As4 Cu3 Re3 (space group R-3) by HSE06 hybrid DFT => theoretical bandgap energy 0.3 eV
K1 Nb1 Te2 (space group P6_3/mmc) by DD-RSH-CAM with spin-orbit coupling => theoretical bandgap energy 1.0 eV
Mo1 S2 Se2 W1 (space group Pm) by HSE06 hybrid DFT => theoretical bandgap energy 1.4 eV; vs measured: Mo1 S2 Se2 W1 (alloy, P63/mmc): optical gap 1.74 eV (nanostructure, UV-Vis absorbance)
Ba1 Rb2 Sn1 Te4 (space group P2_1/c) by r2SCANh => theoretical bandgap energy 2.1 eV
B1 Li2 (space group Cmcm) by rev-vdW-DF2 => theoretical bandgap energy 0.0 eV
As1 Ga3 S3 (space group R3m) by r2SCANh => theoretical bandgap energy 2.1 eV
As1 S1 Sc1 Se2 (space group Pnma) by r2SCAN+rVV10 => theoretical bandgap energy 1.4 eV
Ge3 Se10 Zn4 (space group I-42d) by HSE06 hybrid DFT => theoretical bandgap energy 2.1 eV
GeTe (germanium telluride) (space group Cmc2_1) by HSE06 with spin-orbit coupling => theoretical bandgap energy 0.8 eV; vs measured: GeTe (distorted rock salt, R3m): band gap 0.6 eV
β-potassium silanide (space group Pnma) by HSE06 hybrid DFT => theoretical bandgap energy 2.8 eV
zinc-blende magnesium selenide by r2SCAN+rVV10 => theoretical bandgap energy 3.3 eV; vs measured: band gap 4.05 eV (zinc blende, 300 K)
B3 K1 S5 (space group P1) by r2SCAN+rVV10 => theoretical bandgap energy 2.9 eV
As3 Ga3 Si1 (space group R3) by DD-r2SCANH with spin-orbit coupling => theoretical bandgap energy 1.5 eV
Al1 Ge1 O3 (space group P2_1/c) by G0W0 with spin-orbit coupling => theoretical bandgap energy 7.3 eV
Ca2 O1 (space group Fm-3m) by r2SCAN meta-GGA => theoretical bandgap energy 0.5 eV
P6 Si3 Te2 Zn5 (space group I-43m) by r2SCANh => theoretical bandgap energy 1.6 eV
Ag2 Mg1 Te2 (space group R-3m) by HSE06+D3 => theoretical bandgap energy 1.1 eV
O12 Th1 V4 (space group Pbcn) by HSE06 hybrid DFT => theoretical bandgap energy 4.2 eV
Gd1 Li1 O6 Ti2 (space group Cmc2_1) by r2SCAN meta-GGA => theoretical bandgap energy 3.1 eV
Zn5(NO3)2(OH)8·2H2O (space group C2/m) by HSE06 hybrid DFT => theoretical bandgap energy 4.8 eV
BiSe2 (bismuth diselenide) (space group C2/m) by HSE06 hybrid DFT => theoretical bandgap energy 1.2 eV
HgTe (space group Pnma) by HSE06 hybrid DFT => theoretical bandgap energy 0.9 eV; vs measured: HgTe (F-43m): band gap 0.0 eV (300 K)
CaZrO3 (calcium zirconate) (space group R-3c) by HSE06 hybrid DFT => theoretical bandgap energy 5.5 eV
N4 Si2 V1 (space group P6_3/mmc) by HSE06 hybrid DFT => theoretical bandgap energy 0.3 eV
fergusonite neodymium niobate by r2SCAN meta-GGA (remark: 4f levels left out) => theoretical bandgap energy 4.2 eV
GeO2 (germanium dioxide) (space group I4_1/amd) by HSE06 hybrid DFT => theoretical bandgap energy 4.5 eV; vs measured: GeO2 (rutile, P42/mnm): band gap 4.68 eV (10 K, optical absorption)
B1 O4 Sb1 (space group I4_1/amd) by DD-RSH-CAM with spin-orbit coupling => theoretical bandgap energy 4.8 eV
Cu1 La1 Te2 (space group I-42d) by r2SCAN meta-GGA => theoretical bandgap energy 0.0 eV
As1 Cd3 In1 S1 Se2 (space group Pmm2) by DD-r2SCANH with spin-orbit coupling => theoretical bandgap energy 1.3 eV
As2 Ba4 Pd1 (space group Cc) by HSE06 hybrid DFT => theoretical bandgap energy 1.4 eV
RbKTe2 (space group P-62m) by HSE06 hybrid DFT => theoretical bandgap energy 1.0 eV
O3 S1 Zr2 (space group Pca2_1) by r2SCAN meta-GGA => theoretical bandgap energy 2.3 eV